- rock-salt SnSe (space group Fm-3m): optB88-vdW formation enthalpy -0.46 eV per atom [expt.: SnSe (Pnma): formation enthalpy -89.96 kJ/mol]
- hexagonal Cd2La2AgKF12 (space group P-6): HSE formation enthalpy -3.14 eV per atom